Simulation summary

B4 Os5 Sc2 (#55) by r2SCAN -> formation energy per atom -0.53 eV per atom
m-lanthanum orthovanadate, neutral vanadium vacancy, V-rich conditions by r2SCAN -> E_form 12.48 eV
Tl4PbTe3 (I4/mcm) by HSE06 -> computed bandgap 0.38 eV; vs experimental value: band gap = 0.19 eV (tetragonal, single crystal, ellipsometry / UV-vis diffuse reflectance)
Mo3 Ta4 W2 (#139), (107) face by r2SCAN -> surface formation energy 3.22 J/m2
barium metagermanate (#194), (10-10) face by r²SCAN+rVV10 (remark: the crystal distorts in a learned potential) -> ionization potential (semilocal DFT) 4.48 eV, semi-local DFT electron affinity (EA) -0.04 eV
Cu2 In2 S5 Zn1 (#20) by HSE06 -> mean atomic volume 21.2 Å3/atom
Hf5 N4 (#166), (0001) face by r2SCAN -> surface formation energy 2.20 J/m2
As1 Ge1 P1 Zn1 (#24) by G0W0 with spin-orbit coupling -> computed bandgap 1.63 eV
Ba3Al2Ge3 (Cmcm) by PBEsol -> magnetic moment 0.00 Bohr magnetons per atom
KAgO (I4/mmm), neutral O vacancy, O-rich by r2SCAN -> E_form 2.98 eV
Ca2AlNbO6 (P21/c), (11-1) surface by r2SCAN -> ionization energy 5.41 eV
In31 N32 Sn1 (#221) by r2SCAN -> incompressibility 184 GPa
In1 Rh1 Sc2 (#123) by r2SCAN -> modulus of elasticity in shear 37 GPa, E 99 GPa
Ti16Cu32H (Fmm2), no spin by r2SCAN -> ρ 7.38 g/cm³, cohesive energy of the solid 4.22 eV per atom, electronic density of states at the Fermi level N(E_F) 0.449 per eV per atom
Ge1 Pd8 (#139) by r2SCAN -> mean atomic volume 14.8 Å3/atom
Ba2 Ca1 P2 (#72) by r2SCAN -> high-frequency dielectric constant ε_∞ (r2SCAN) 7.08
C3 Ce3 Fe1 (#63) by r2SCAN -> mean atomic volume 16.4 Å3/atom
mercury thioindate thiospinel, (110) face by r2SCAN (remark: may be polar) -> surface formation energy 0.49 J/m2
rhombohedral C3S (#160) by G0W0 from r²SCAN -> bandgap calculated with G0W0 5.70 eV
ordered Sn0.25Ge0.75 (#115) by PET-MAD, in a cluster expansion on structures that the potential relaxed and DFT didn't (remark: from a poor fit and not scaled to DFT) -> antisite fraction at 1000 K (MLIP cluster expansion scaled to DFT) 75 %, ordering energy from an MLIP-based cluster expansion, scaled to DFT 14 meV atom⁻¹
Li1 O2 Ta1 (#194) by SCAN -> magnetic moment 0.00 Bohr magnetons per atom
Ir3 Mo1 (#221) by r²SCAN, from the Fermi surface -> direction-averaged plasma frequency 6.54 eV
Bi1 Fe4 H4 Li12 O32 P7 (#1) by r²SCAN+U -> modulus of elasticity in shear 33 GPa, E 84 GPa
GaGeO3 (P-31m) by r2SCAN -> ρ 5.08 g/cm³, formation energy with respect to competing phases 44 meV atom⁻¹, cohesive energy of the solid 4.87 eV per atom